Experiment gives SnS (Pnma) a volume of 24.54 Å³/atom (diffraction).
Task: estimate the SevenNet-0 (machine-learned potential) result for SnS [Pnma].
Answer: volume 26 Å³ per atom

Q: What does LDA give for a sheet of Bi2Se3?
A: The mean in-plane Young's modulus of the sheet is 63.98 N/m.

Task: estimate the PBEsol result for Zr2SbN2 [I4/mmm] (at p = 2 GPa).
Answer: density of states within about 0.2 eV of the Fermi level 0.133 states/eV per atom

Q: What does PET-OMat-S (machine-learned potential) give for Ni2MnGa [Fm-3m] (+1% biaxial strain in the (001) plane)?
A: The energy relative to the unstrained cell is -0.294 meV/atom and the mean in-plane stress, positive in tension is -0.323 GPa.

In experiments on HgS (F-43m), the volume is 25.05 Å³/atom (diffraction).
Task: estimate the PBE result for beta-HgS [F-43m].
Answer: volume 27 Å³ per atom

Task: estimate the LDA result for MnCo2Pd [P4mm].
Answer: density of states within about 0.2 eV of the Fermi level 0.821 states/eV per atom, mean Fermi velocity 2.828 10⁵ m/s, spin polarisation near the Fermi level -43.31 % and largest spin moment on one atom 3.535 μB

Task: estimate the GFN1-xTB (tight binding) result for TiMo2PtS8 [P3m1] ((0001)-plane biaxial strain: -2%) (remark: doubtful: it relaxed to a cell whose proportions differ from the given one's by over 8%).
Answer: density of states within about 0.4 eV of the Fermi level 0.521 states/eV per atom, energy relative to the unstrained cell 6.462 meV/atom and mean in-plane stress, positive in tension -2.906 GPa

Q: What does PBEsol give for BaCaTi2O6 [Fm-3m] ((110)-plane biaxial strain: +3%)?
A: The density is 4.923 g/cm³, the mean distance to the nearest neighbour is 2.126 Å, the shortest distance from Ca to its first shell of neighbours is 2.714 Å, the longest distance from Ca to its first shell of neighbours is 2.848 Å and the strain normal to the (110) plane is -1.834 %.

Q: What does PW91 give for HgZnSe2 [P3m1] (+2.4% uniaxial deformation along [1-100])?
A: The energy relative to the unstrained cell is 1.779 meV/atom and the uniaxial stress, positive in tension is 0.919 GPa.

Q: What does PBE give for La3Co4Ga4 [Immm]?
A: The formation energy is -0.3 eV per atom.

When ZrRh (Pm-3m) is measured, the volume is 17.89 Å³/atom (diffraction).
Task: estimate the PET-OMat-S (machine-learned potential) result for ZrRh [Pm-3m].
Answer: volume 18 Å³ per atom

Task: estimate the rev-vdW-DF2 result for GeBiSb3Te7 [P3m1] (-2.4% biaxial strain in the (0001) plane).
Answer: energy relative to the unstrained cell 8.156 meV/atom and mean in-plane stress, positive in tension -1.751 GPa

Task: estimate the PBE result for PtPd3CuAl3 [P4mm] ((100)-plane biaxial strain: -3.6%).
Answer: density of states within about 0.2 eV of the Fermi level 0.407 states/eV per atom and mean in-plane stress, positive in tension -1.244 GPa

Experimentally, Te (P3121) has a band gap of 0.32 eV (trigonal, quoted from earlier literature).
Task: estimate the HSE06 result for trigonal Te [P3_121].
Answer: computed band gap 0.6 eV

Q: What does PBEsol give for TiMoN2 [Pmm2] (+2% biaxial strain in the (100) plane, other dimensions held)?
A: The energy relative to the unstrained cell is 18.14 meV/atom and the mean in-plane stress, positive in tension is 14.76 GPa.

Task: estimate the SevenNet-0 (machine-learned potential) result for Ba2Si3Ge [C222_1].
Answer: formation energy -0.4 eV per atom

Q: What does r2SCAN give for MgCd2SnO4 [P3m1] (on the lattice of MgCd2ZnO4)?
A: The density of states within about 0.2 eV of the Fermi level is 0.122 states/eV per atom.

Q: What does PBE give for InGa6AlN8 [P-42m] ((001)-plane biaxial strain: -2.4%)?
A: The lattice constant a is 4.483 Å, the lattice constant c is 9.401 Å, the density is 5.908 g/cm³, the mean distance to the nearest neighbour is 1.950 Å, the shortest distance from N to its first shell of neighbours is 1.896 Å and the longest distance from N to its first shell of neighbours is 2.119 Å.

Q: What does r2SCAN give for MgZnAl4O8 [F-43m]?
A: The electron effective mass is 0.38 electron masses.

Q: What does PET-OMat-S (machine-learned potential) give for HfTiZr2O8 [I-42m] (-1.5% uniaxial deformation along [001])?
A: The volume is 11 Å³ per atom.

Task: estimate the PBE result for Sc4InAl3N8 [C2/m] (+0.5% uniaxial deformation along [100]).
Answer: longest distance from Al to its first shell of neighbours 2.336 Å and mean transverse strain -0.122 %

Experiment gives unstrained SiO2 (phase not stated) a band gap of 8.95 eV.
Task: estimate the r2SCAN result for alpha-cristobalite SiO2 [P41212] (+1.2% biaxial strain in the (001) plane).
Answer: computed band gap 6.1 eV

Task: estimate the PBEsol result for InGaPAs [Pmm2].
Answer: shear modulus (Hill average) 36.48 GPa, Young's modulus (Hill average) 92.75 GPa, Poisson's ratio (Hill average) 0.271, Vickers hardness (empirical estimate) 5.509 GPa and longitudinal speed of sound in a polycrystal 4.806 km/s

Task: estimate the rev-vdW-DF2 result for GeC [P6_3/mmc] (at p = 2 GPa) (remark: without LO-TO splitting).
Answer: highest zone-center phonon 855 cm⁻¹

Q: What does HSE06@PBE give for a nanosheet of Bi2S3?
A: The ionization energy is 6.9 eV.

Task: estimate the PBEsol result for La2AlInGeSi [Imm2].
Answer: lattice constant a 4.307 Å, lattice constant b 4.398 Å, lattice constant c 15.04 Å, density 6.066 g/cm³, mean distance to the nearest neighbour 2.723 Å and shortest distance from Al to its first shell of neighbours 2.435 Å

Task: estimate the PET-OMat-S (machine-learned potential) result for Al8BC5 [R-3m] (-0.8% uniaxial deformation along [0001]).
Answer: volume 12 Å³ per atom

Q: What does r2SCAN give for Cu3Co [Fm-3m] (remark: not the ground state)?
A: The formation energy is 0.2 eV per atom.

Q: What does r2SCAN give for SnGe3 [P6_3mc] (remark: doubtful: it includes the strain energy of another functional's geometry)?
A: The formation energy is 0.1 eV per atom.

Q: What does PET-OMat-S (machine-learned potential) give for In3P2As [C222]?
A: The formation energy is -0.2 eV per atom.

Q: What does r2SCAN give for SnS2O6 [Pa-3]?
A: The volume is 14 Å³ per atom.

Q: What does MACE-MPA-0 (machine-learned potential) give for BaSrCu2O4 [Amm2] (-1.6% uniaxial deformation along [100])?
A: The energy relative to the unstrained cell is 1.909 meV/atom and the uniaxial stress, positive in tension is -2.425 GPa.